First-principles data

Q: What does GFN1-xTB (tight binding) give for GeSi7 (Cmm2) (remark: doubtful: the gap is so narrow that the bands may be crossed or inverted)?
A: The calculated electronic band gap is 0.13 eV.

Task: estimate the RS-DDH result for HfTiS6 (Pm).
Answer: calculated electronic band gap 1.41 eV

Task: estimate the HSEsol result for VZrTi₂Ge₂ (P4̄m2, no. 115).
Answer: calculated electronic band gap 0.00 eV

Q: What does r2SCAN+D3(BJ) give for Mg2SnGeO6 (C2/m)?
A: The calculated electronic band gap is 3.27 eV.

Q: What does hybrid DFT (HSE06) give for SrVF6 (R-3m) (on the lattice of BaVF6)?
A: The calculated electronic band gap is 3.28 eV.

Task: estimate the DFT-PBEsol result for YSc2S3 (P-3m1).
Answer: calculated electronic band gap 0.00 eV

Task: estimate the hybrid DFT (HSE06) result for Ba3In2O6 (I4/mmm) (+1% uniaxial strain along [110]).
Answer: calculated electronic band gap 2.07 eV
In experiments on unstrained Ba3In2O6 (tetragonal, I4/mmm), the band gap is 2.8 eV (powder).

Task: estimate the TASK result for ZnSiN2 (R-3m).
Answer: calculated electronic band gap 3.72 eV

Q: What does hybrid DFT (HSE06) give for PbPtPO₆ (P312, no. 149)?
A: The calculated electronic band gap is 0.00 eV.

Task: estimate the AM05 result for AgV2Ga4 (I4/mmm).
Answer: calculated electronic band gap 0.00 eV

Q: What does DFT (r2SCAN) give for Cu₂Zr₂GeSiSb₂ (P4̄m2, no. 115)?
A: The calculated electronic band gap is 0.00 eV.

Q: What does DFT (r2SCAN) give for RuHf₂N₃ (I4/mmm, no. 139)?
A: The calculated electronic band gap is 0.00 eV.

Task: estimate the HISS result for Co₂Gd₂Si₃Ge₃ (C2, no. 5).
Answer: calculated electronic band gap 0.00 eV

Q: What does hybrid DFT (HSE06) give for PbPtF₆ (R3̄, no. 148)?
A: The calculated electronic band gap is 4.28 eV.

Q: What does SOGGA11-X give for MgH4O2BrCl (Cm)?
A: The calculated electronic band gap is 7.23 eV.

Task: estimate the DFT (r2SCAN) result for Sn₃Ba₂O₈ (C2/m, no. 12) (biaxial ε∥ = -0.75%, (001) plane).
Answer: calculated electronic band gap 2.87 eV

Task: estimate the hybrid DFT (HSE06) result for CdNaKS₂ (I4̄m2, no. 119).
Answer: calculated electronic band gap 2.44 eV

Q: What does vdW-DF3-opt2 give for Cs2PtCl2Br2 (Pmm2) (-1% biaxial strain in the (001) plane)?
A: The calculated electronic band gap is 1.65 eV.

Task: estimate the hybrid DFT (HSE06) result for antiperovskite Sr₃NSb.
Answer: calculated electronic band gap 0.94 eV
Experiment gives it a band gap of 1.15 eV (powder, diffuse reflectance).

Task: estimate the DFT-PBEsol result for Rb₄PI (R3̄m, no. 166).
Answer: calculated electronic band gap 0.00 eV

Q: What does DFT-PBEsol give for RbGeSbBr₆ (P312, no. 149) (-1% strain applied along the [0001] axis)?
A: The calculated electronic band gap is 2.53 eV.

Task: estimate the HISS+SOC result for Sn₂Ir₂Mg (P3̄m1, no. 164) (biaxial ε∥ = -0.75%, (112̄0) plane).
Answer: calculated electronic band gap 0.00 eV

Q: What does hybrid DFT (HSE06) give for CrAgSe4 (P2/m) (remark: doubtful)?
A: The calculated electronic band gap is 0.26 eV.

Q: What does HSE03 give for Zn₃PI₃ (Pm, no. 6) (-1.2% strain applied along the [100] axis)?
A: The calculated electronic band gap is 2.85 eV.

Task: estimate the DFT (r2SCAN) result for Ru₃Mo₂Ti (P4/mmm, no. 123) (with the lattice vectors of TiTa₂Ru₃).
Answer: calculated electronic band gap 0.00 eV

Q: What does r2SCAN+D4 give for Mg₃ZnS₃Se (R3m, no. 160) (biaxial ε∥ = +1%, (112̄0) plane)?
A: The calculated electronic band gap is 2.72 eV.

Q: What does hybrid DFT (HSE06) give for ZnAg₂GeTe₄ (I4̄, no. 82)?
A: The calculated electronic band gap is 0.92 eV.

Task: estimate the hybrid DFT (HSE06) result for BeHg4S3Te2 (R3m).
Answer: calculated electronic band gap 0.00 eV

Q: What does hybrid DFT (HSE06) give for PtRhRuNb (Pmmm, no. 47)?
A: The calculated electronic band gap is 0.00 eV.

Task: estimate the optPBE-vdW result for Cu₂Ti₃ (I4/mmm, no. 139) (at p = 4 GPa).
Answer: calculated electronic band gap 0.00 eV

Q: What does hybrid DFT (HSE06) give for GeO₂ (Fddd, no. 70)?
A: The calculated electronic band gap is 4.44 eV.
Experimentally, GeO2 (rutile, P42/mnm) has a band gap of 4.68 eV (10 K, optical absorption).

Task: estimate the HSE06+D3(BJ) result for PtZrSe₂Te₂ (P3m1, no. 156).
Answer: calculated electronic band gap 0.00 eV